crystal  symmetry  case  method  atomic volume [Å^3/atom]  experimental value
3R-TaS2  -  (0001) plane strained biaxially by -1%  rev-vdW-DF2  19  unstrained TaS2 (Fmm2): volume = 35.06 Å³/atom (diffraction)
CaCoNiGe2  I-4m2  -2% biaxial strain in the (001) plane  r²SCAN  16  -
Sr6CSeCl6  P4/mmm  -  GAM  31  -
MgCd2Zn2O5  Cc  -  HSE  14  -
Al3GaGe4Se4  C2/m  -  HSE06+D3  25  -
Cu2HgTiS4  I-42m  uniaxially strained by +2.25% along [100]  WC  20  -
KTlGe2H6  Pm  -  GGA-PBEsol  16  -
KMg4Bi3  R-3m  -  GGA-PBEsol  32  -
FeNi9Pd2  P4/mmm  -  r²SCAN  11  -
NbO2  Fm-3m  -  DFT-LDA  10  NbO2 (I41/a): volume = 11.72 Å³/atom (diffraction)
C4H6N4O3Te2  P-1  -  r²SCAN+D3(BJ)  12  -
TaNb11  Immm  (010) plane strained biaxially by -0.5%  GGA-PBEsol  17  -